Formula	Space group	Case	Functional	Calculated band gap [eV]	observed
Ga2AlN3	I-4m2	-2.25% biaxial strain in the (110) plane	HSE06 hybrid DFT	3.9	Ga2AlN3 (alloy, P63mc): band gap 4.09 eV (film, photoluminescence peak)
ordered ZnS0.25Se0.25Te0.5	I-42m	-	revPBE0	2.6	-
NbCu3	Pm-3m	-	r²SCAN+SOC	0.0	-
Li6AsP	P-6m2	1 + 1 superlattice	r2SCAN meta-GGA	1.0	-
Mg<sub>2</sub>Pb<sub>2</sub>Se<sub>3</sub>Te	Cm, no. 8	-	HSE06 hybrid DFT	1.6	-
Nb<sub>3</sub>N	P-6m2, no. 187	lattice fixed to that of Re<sub>3</sub>N	rMS-RPBEl	0.0	-
MoTlOCl<sub>4</sub>	C2, no. 5	-	M05-2X	4.7	-
InGaSTe<sub>2</sub>	Cc, no. 9	-	HSE06 hybrid DFT	2.1	-
TaGaAl<sub>2</sub>	I4/mmm, no. 139	-	DFT (PBEsol)	0.0	-
Co<sub>4</sub>HfTaSi<sub>4</sub>	Cmmm, no. 65	-	HSE06 hybrid DFT	0.0	-
Co<sub>2</sub>PdSn<sub>4</sub>	R-3m, no. 166	+1.5% (0001) biaxial strain	r²SCAN+SOC	0.0	-
TaCuAl	Imma, no. 74	-	HSEsol	0.0	-